{"formula": "Ti2N2O", "sg": "Cmc21", "xc": "PBEsol", "static εr": 11.7}
{"formula": "rock-salt RbI", "sg": "Fm-3m", "xc": "r2SCAN", "atomic volume [Å³ per atom]": 50.7, "observed": "volume = 49.21 Å³/atom (diffraction)"}